1. Hf5C2Ge2Sn (R3m): PET-MAD-S 1.6 (machine-learned potential) cell volume per atom 21 Å^3/atom
2. CdLa3O (Pm-3m), +2% uniaxial strain along [110]: HSE12s cell volume per atom 27 Å^3/atom
3. Ca2Co2CSi (C2/m): HISS cell volume per atom 17 Å^3/atom
4. MgCdZnS3 (Imm2): PET-OMAD-S (machine-learned potential) cell volume per atom 22 Å^3/atom
5. In3GaP2Sb2 (Cm), at 3 GPa: GGA-PBEsol cell volume per atom 27 Å^3/atom
6. KScO2 (R3m): r²SCAN cell volume per atom 14 Å^3/atom
7. PbHfO3 (R3c): PET-OMAD-S+D3(BJ) (machine-learned potential) cell volume per atom 14 Å^3/atom [lab value: PbHfO3 (Pbam): volume 14.10 Å³/atom (100 K, diffraction)]
8. Mo2W2Se7S (Cm): GFN1-xTB (tight binding) (remark: doubtful: it relaxed to a cell whose proportions differ from the given one's by over 8%) cell volume per atom 19 Å^3/atom
9. BaHfAs2O8 (C2/m): HSE06 cell volume per atom 16 Å^3/atom
10. SrZn2F6 (P-31m), under uniaxial strain of -2% in the [1-100] direction: r²SCAN cell volume per atom 14 Å^3/atom
11. double perovskite Sr2AlTaO6 (Fm-3m): HSE06 cell volume per atom 12 Å^3/atom
12. Al2GaN3 (P-3m1): GGA-PBEsol cell volume per atom 9 Å^3/atom
13. Cs3RbPd2Te4 (C2): GGA-PBEsol cell volume per atom 36 Å^3/atom
14. V2MoCr (F-43m), -1.5% biaxial strain in the (001) plane: PET-OMat-S (machine-learned potential) cell volume per atom 13 Å^3/atom
15. TaW2Ru (C2/m): r²SCAN cell volume per atom 16 Å^3/atom
16. CsAsTe2 (R3m): r²SCAN cell volume per atom 36 Å^3/atom
17. GaAlAs2 (R3m): SCAN+rVV10 cell volume per atom 23 Å^3/atom
18. HfRh2Ga (I4/mmm): PET-OMat-S (machine-learned potential) cell volume per atom 16 Å^3/atom
19. CsY2TlSe4 (P-6m2), under uniaxial strain of -1% in the [0001] direction: r²SCAN cell volume per atom 31 Å^3/atom
20. AuIn2AsTe2 (I-4m2): HSE06 cell volume per atom 32 Å^3/atom
21. hcp Ru (P63/mmc), +3% uniaxial strain along [11-20]: GFN1-xTB (tight binding) cell volume per atom 14 Å^3/atom [lab value: unstrained Ru (P63/mmc): volume 13.55 Å³/atom (diffraction)]
22. Ge3TiO8 (P2/m): GGA-PBEsol cell volume per atom 10 Å^3/atom
23. CrZrAs2 (P-3m1): optPBE-vdW cell volume per atom 19 Å^3/atom
24. Co2FeSi (Fm-3m), under biaxial strain of +1.5% in the (001) plane: PET-OMat-S (machine-learned potential) cell volume per atom 11 Å^3/atom